Simulation summary

Q: What does DFT-PBEsol give for iron diarsenide (Pnnm, no. 58) (-1.5% uniaxial strain along [100])?
A: The lowest ω_opt(Γ) (< 0 if imaginary) is 131.6 cm^-1, the average κL at 300 K is 39.99 W/(m·K) and the lattice thermal conductivity (κxx + κyy + κzz)/3 at 300 K with one isotope per element is 40.22 W/(m·K).

Task: estimate the DFT (LDA) result for ordered CuIn0.5Al0.5O2 (R-3m, no. 166).
Answer: me* 0.53 mₑ

Task: estimate the DFT-PBEsol result for HfNi2 (Fd-3m, no. 227) (on the lattice of YNi2).
Answer: largest on-site spin moment 0.000 Bohr magnetons, polycrystalline Poisson's ratio ν (Hill average) 0.288, vL (polycrystal) 4.242 km s⁻¹, polycrystalline transverse sound velocity 2.313 km s⁻¹ and Debye temperature (elastic) 313.5 K

Q: What does PET-OMAD-S (machine-learned potential) give for Sc2Si (P63/mmc, no. 194)?
A: The lowest ω_opt(Γ) (< 0 if imaginary) is 151.7 cm^-1.

Q: What does DFT-PBEsol give for NiRuAl (P3m1, no. 156)?
A: The calculated band gap is 0.00 eV.

Task: estimate the DFT-r2SCAN result for ordered Sc0.5In0.5N (P4/nmm, no. 129).
Answer: length of lattice vector a 3.245 angstrom, unit-cell edge length c 9.183 angstrom, density 6.448 g cm⁻³ and nearest-neighbor distance averaged over all atoms 2.249 angstrom

Measurements on CdGa2Se4 (I-4) find a volume of 25.28 Å³/atom (diffraction).
Q: What does DFT-PBEsol give for defect chalcopyrite cadmium selenogallate?
A: The volume per atom is 25.3 Å3/atom.

Q: What does DFT-PBEsol give for RbLuTe2 (R-3m, no. 166)?
A: The density is 6.136 g cm⁻³, the nearest-neighbor distance averaged over all atoms is 3.165 angstrom, the length of lattice vector a is 4.379 angstrom, the unit-cell edge length c is 25.20 angstrom and the average nearest-neighbor distance at the 3-coordinate Te site is 3.026 angstrom.

Q: What does DFT-PBEsol give for trilithium arsenide (P63/mmc, no. 194) (remark: without LO-TO splitting)?
A: The highest-frequency Γ mode without LO–TO splitting is 464 cm^-1.

Q: What does PET-OMat-S (machine-learned potential) give for Ga2AlPSb2 (I-4m2, no. 119)?
A: The single-crystal elastic constant C44 is 40.29 GPa, the polycrystalline Poisson's ratio ν (Hill average) is 0.243, the hardness (Vickers, empirical estimate) is 4.899 GPa, the vL (polycrystal) is 4.589 km s⁻¹, the polycrystalline transverse sound velocity is 2.673 km s⁻¹ and the Debye temperature (elastic) is 294.7 K.

Experimentally, Ni2Ga3 (P-3m1) has a volume of 13.89 Å³/atom (diffraction).
Task: estimate the DFT-PBE result for Ni2Ga3 (P-3m1).
Answer: volume per atom 14.2 Å3/atom

Task: estimate the DFT-PBE result for ordered Ta0.5Nb0.5C (P4/mmm, no. 123).
Answer: lowest ω_opt(Γ) (< 0 if imaginary) 176.6 cm^-1

As measured, Si (diamond, Fd-3m) has a Debye temperature of 645 K (300 K).
Q: What does PET-OMAD-S (machine-learned potential) give for β-tin elemental silicon (I41/amd, no. 141)?
A: The Debye temperature (elastic) is 521.6 K.

Q: What does DFT-r2SCAN give for ordered Hf0.5Ti0.5Si2 (F222, no. 22)?
A: The density of electronic states g(E) within roughly 0.2 eV on either side of the Fermi level is 0.317 states/eV per atom, the Hill shear modulus is 113.1 GPa, the isotropic Young's modulus in the Voigt–Reuss–Hill (VRH) scheme is 268.4 GPa, the unscreened plasma energy averaged over polarisation directions is 5.567 eV, the orientation-averaged ρλ product is 12.19 10⁻¹⁶ Ω m² and the polycrystalline Poisson's ratio ν (Hill average) is 0.187.

Task: estimate the DFT-PBEsol result for CuAu-I Al0.5Ga0.5As.
Answer: calculated band gap 1.00 eV

Q: What does DFT-PBE give for SrAlGeH (P3m1, no. 156) (+1% biaxial strain in the (0001) plane)?
A: The volume per atom is 20.0 Å3/atom.